Calculations on ordered Ga₀.₇₅Al₀.₂₅N (010) (#8) (slab thickness = 6.4 Å) with HSE06@PBE yield an electron affinity (EA) of 3.6 eV.
With r2SCAN+D4, we obtain for an isolated sheet of Sb₄S₃SeTe₂ (#6) (3-layer-thick film) (remark: doubtful) an electron affinity (EA) of 4.4 eV.
With HSE06@PBE, we obtain for GeSe₂O₆ (010) (#14) (slab thickness = 7.0 Å) an electron affinity (EA) of 3.6 eV.
Calculations on rocksalt RbCl (001) (#225) (slab thickness = 13.1 Å) with PBE0@PBE yield an electron affinity (EA) of 0.7 eV. In the lab, RbCl (Fm-3m) shows an electron affinity of 0.5 eV (film, photoelectric yield with synchrotron radiation).
Calculations on Al₄P₂AsSb (11-20) (#160) (slab thickness = 10.0 Å) with DFT (PBEsol) yield an electron affinity (EA) of 4.7 eV.
With LDA+U, we obtain for ordered Mg₀.₂Zn₀.₈S (11-20) (#160) (slab thickness = 3.9 Å) an electron affinity (EA) of 3.5 eV.
With PBE+D3(BJ), we obtain for hexagonal LiI (10-10) (slab thickness = 11.9 Å) an electron affinity (EA) of 2.2 eV. Experimentally, LiI (Fm-3m) has an electron affinity of 1.4 eV.
With r2SCAN meta-GGA, we obtain for the (11-20) surface of Ga2AlAsSb2 (P3m1) (4.2 Å film) an electron affinity (EA) of 3.7 eV.
Calculations on SnSSe (110) (#74) (slab thickness = 10.6 Å) with DFT (PBEsol) yield an electron affinity (EA) of 5.3 eV.
With DFT (PBE), we obtain for R8 Ge (10-10) (hydrogen-terminated film, 9.4 Å thick) an electron affinity (EA) of 4.2 eV.
Calculations on YAlInN₃ (11-20) (#156) (slab thickness = 4.8 Å) with r2SCAN0 yield an electron affinity (EA) of 2.8 eV.
Calculations on a sheet of Ge3H with r2SCAN meta-GGA yield an electron affinity (EA) of 3.8 eV.